Simulation summary

formula & symmetry & system & theory & calculated smallest direct gap [eV] & experiment \\
\hline
Al5P3Sb2 & R3m & - & evGW@r2SCAN & 1.490 & - \\
Ca2Hf3O8 & #12 & +0.75% shear strain between [100] and [010] & LDA & 4.225 & - \\
ordered Cd0.2Zn0.8S & #160 & - & revPBE0+SOC & 3.508 & Cd0.2Zn0.8S (alloy, F-43m): band gap 3.25 eV (film, 190 nm, optical absorption) \\
aluminium niobate (AlNbO4) & #13 & - & PBEsol & 3.420 & - \\